Simulation summary

[PBEsol] Mn3InC (Pm-3m, No. 221): a = 3.860 Å, ρ = 8.422 g/cm³, average nearest-neighbour interatomic distance = 2.090 Å, average distance from In to its 12 nearest neighbors = 2.729 Å [measured: a = 3.997 Å (room-temperature powder XRD)]
[r2SCAN+D3(BJ)] MoSTe, two-dimensional structure, two layers, turned 180°, Te over S: a = 3.349 Å, average nearest-neighbour interatomic distance = 2.519 Å, vertical height h between the lowest and highest atoms = 10.54 Å, distance between the centres of the two layers = 7.188 Å
[PBEsol] AuPd2 (P-3m1, No. 164): a = 2.793 Å, lattice parameter c = 6.823 Å, ρ = 14.77 g/cm³, average nearest-neighbour interatomic distance = 2.756 Å, average distance from Pd to its 12 nearest neighbors = 2.784 Å
[PBE+D3(BJ)] ScBiSe2Te, two-dimensional structure, two layers, turned 180°, Te over a deeper Se: a = 4.042 Å, average nearest-neighbour interatomic distance = 2.825 Å, vertical height h between the lowest and highest atoms = 16.59 Å, distance between the centres of the two layers = 9.811 Å
[PBE+D3(BJ)] TiSeTe, two-dimensional structure: a = 3.578 Å, average nearest-neighbour interatomic distance = 2.611 Å, vertical height h between the lowest and highest atoms = 3.318 Å
[PBE+D3(BJ)] InPN2, two-dimensional structure, two layers, parallel, N over In: a = 2.990 Å, average nearest-neighbour interatomic distance = 1.812 Å, vertical height h between the lowest and highest atoms = 10.94 Å, distance between the centres of the two layers = 7.202 Å
[PBEsol] ordered Ga0.5Al0.5As (Pmc21, No. 26): a = 4.016 Å, lattice constant b = 6.938 Å, lattice parameter c = 6.601 Å, ρ = 4.452 g/cm³, average nearest-neighbour interatomic distance = 2.457 Å, average distance from Ga to its 4 nearest neighbors = 2.466 Å
[PBE+D3(BJ)] ZrS2, two-dimensional structure: a = 3.642 Å, average nearest-neighbour interatomic distance = 2.559 Å, vertical height h between the lowest and highest atoms = 2.918 Å
[PBE] orthorhombic PdGe: a = 5.871 Å, lattice constant b = 3.556 Å, lattice parameter c = 6.340 Å, ρ = 8.986 g/cm³, average nearest-neighbour interatomic distance = 2.519 Å, average distance from Ge to its 8 nearest neighbors = 2.697 Å [measured: a = 5.782, b = 3.481, c = 6.259 Å (diffraction, on the paper's own axes)]
[PBE+D3(BJ)] SbNbC2, sheet, two layers, turned 180°, Sb over C: a = 3.391 Å, average nearest-neighbour interatomic distance = 2.094 Å, vertical height h between the lowest and highest atoms = 10.92 Å, distance between the centres of the two layers = 7.251 Å
[PBE+D3(BJ)] PbI2, two-dimensional structure, two layers, turned 180°, I over a deeper I: a = 4.547 Å, average nearest-neighbour interatomic distance = 3.241 Å, vertical height h between the lowest and highest atoms = 10.85 Å, distance between the centres of the two layers = 7.042 Å
[r2SCAN+D3(BJ)] TaS2, sheet, two layers, turned 180°, S over S: a = 3.368 Å, average nearest-neighbour interatomic distance = 2.466 Å, vertical height h between the lowest and highest atoms = 9.496 Å, distance between the centres of the two layers = 6.460 Å